PET-OMAD-S (machine-learned potential) run on wurtzite boron monophosphide (P6_3mc), biaxial ε∥ = +2%, (0001) plane finished: volume = 12 A^3/atom [lab value: unstrained BP (F-43m): volume 11.68 Å³/atom (diffraction)]
HSEsol run on 3C-gallium(III) phosphide finished: calculated direct band gap = 2.791 eV [lab value: smallest direct gap 2.78 eV (zincblende, 300 K)]
CHGNet 0.3.0 (machine-learned potential) run on Ru2Pt (P-3m1) finished: bulk modulus = 260 GPa
PBEsol run on hcp Mg (P63/mmc), at 6 GPa finished: volume change = -11.80 %
r²SCAN run on tetragonal CHfNTi (P4/mmm) finished: lowest zone-centre optic mode frequency (negative when imaginary) = 224.1 cm^-1
PBEsol run on trigonal AgGa2Ti (P3m1) finished: lowest zone-centre optic mode frequency (negative when imaginary) = 38.67 cm^-1
LDA run on Nowotny–Juza lithium zinc phosphide finished: volume = 15 A^3/atom [lab value: volume 16.08 Å³/atom (diffraction)]
PET-OMat-S (machine-learned potential) run on Ti2HfCN2 (I4/mmm) finished: Voigt–Reuss–Hill shear modulus = 167.1 GPa, E_Hill = 410.7 GPa, elastic modulus C11 = 457.9 GPa, elastic modulus C12 = 150.2 GPa, elastic modulus C13 = 121.8 GPa, elastic modulus C33 = 575.9 GPa
PBEsol run on CsCl-type CuY finished: volume = 20 A^3/atom
revPBE+D3 run on zincblende aluminium antimonide, +1.5% axial strain in the [110] direction finished: volume = 30 A^3/atom [lab value: unstrained AlSb (F-43m): volume 28.86 Å³/atom (diffraction)]
WC run on cubic Nb3Sb (Pm-3n), pressure: 6 GPa (remark: doubtful) finished: density of states N(E) averaged over approximately EF ± 0.2 eV = 0.458 states/eV per atom
HSE06 run on KZnAs (P63/mmc) finished: calculated direct band gap = 1.266 eV
RPBE run on hexagonal SrGa2 (strontium digallide) (P6/mmm) finished: density of states N(E) averaged over approximately EF ± 0.2 eV = 0.458 states/eV per atom, average band velocity magnitude at EF = 5.254 10⁵ m/s
r²SCAN run on PbSnS2 (R-3m) finished: volume = 26 A^3/atom
PBE run on tetragonal CuIr (P4/mmm) finished: bulk modulus = 227 GPa
GW (G0W0 from PBE) run on rhombohedral BrO3Rb (R3m) finished: calculated direct band gap = 6.362 eV